Simulation summary

Formula  Symmetry  Case  measured  Method  Remark  Result
NaNbS2  P-6m2  -3% biaxial strain in the (0001) plane  -  PET-OMat-S (machine-learned potential)  -  E_strain 19.63 meV atom⁻¹; avg. in-plane stress (+ = tension) -5.919 GPa
NpIr2Si2  P4/nmm  +2.25% uniaxial strain along [001]  -  vdW-DF-cx  not the ground state  magnetization M 0.68 μB per atom
Na3MoO4  I-42m  -  -  TM  -  maximum local spin moment 0.622 μ_B
Nb3B4  Immm  -  -  rMS-RPBEl  -  E_form -0.81 eV atom⁻¹
HfMn2P2  I4/mmm  -  -  HSEsol  -  C33 409.6 GPa; C44 137.1 GPa; Voigt-Reuss-Hill Poisson ratio ν_VRH 0.275; polycrystalline longitudinal elastic wave velocity v_l 6.709 km/s; polycrystalline transverse sound velocity 3.737 km/s; Debye temperature from elastic wave velocities 534.5 K
monoclinic Ga2S3  Cc  +2.4% biaxial strain in the (001) plane  unstrained Ga2S3 (Cc): volume 21.34 Å³/atom (294 K, diffraction)  DFT-HSE06  -  volume 23.0 Å^3/atom
Sc2VPO8  I-4m2  -  -  HSE06+BSE  -  E_B of the lowest-lying direct exciton 0.883 eV; lowest bright exciton energy 3.954 eV; refractive index n at 589 nm with electron-hole interaction 2.134
Zn2SnAs3  Cm  -  -  DFT-HSE06  -  calculated E_g 0.00 eV
Sc4AgZn2In  R-3m  -  -  DFT-PBEsol  -  volume 19.4 Å^3/atom
Al8P5As3  Amm2  Amm2 order with 54% unlike pairs  -  DFT-HSE06  -  E_form -0.69 eV atom⁻¹
Cu3VS4  I-42m  -  Cu3VS4 (P-43m): volume 19.59 Å³/atom (diffraction)  DFT-PBEsol  -  volume 17.4 Å^3/atom
Ba2SrUO6  R-3  -  -  MACE-MPA-0 (machine-learned potential)  -  volume 18.0 Å^3/atom
Sn2ZrS3Te3  P3m1  -0.8% uniaxial strain along [11-20]  -  r2SCAN+rVV10  -  average strain perpendicular to the loading direction 0.237 %
TaTi3P4  C2  -  -  BEEF-vdW  -  electronic density of states near the Fermi level (within about 0.2 eV) 0.969 states/eV per atom
KHg2Cl5  Immm  -  -  vdW-DF-cx  doubtful: it relaxed to a cell whose proportions differ from the given one's by over 8%; without LO-TO splitting  ω_max(Γ) 261 cm⁻¹
CoPt2Ni5  I4/mmm  -0.75% uniaxial strain along [001]  -  DFT-PBEsol  -  lattice parameter along the a axis 3.706 Å; c-axis lattice parameter 13.61 Å; mass per unit volume 13.20 g cm⁻³; mean nearest-neighbour (NN) spacing 2.469 Å; shortest Pt–neighbor distance in the first coordination shell 2.599 Å; maximum first-shell Pt–neighbour separation r_max 2.621 Å